Computed values

mBEEF run on titanium aluminium carbide 312 MAX phase, B substituting for C (B_C), substituted fraction x = 1/16 (remark: doubtful: it includes the strain energy of another functional's geometry) finished: substitution energy = 1.5 eV
HISS run on (001)-oriented scheelite scandium orthovanadate surface, 7.9 Å thick finished: calculated smallest direct gap = 4.882 eV [measured: bulk ScVO4 (I41/amd): optical gap = 3.49 eV (77 K, lowest band of the luminescence excitation spectrum)]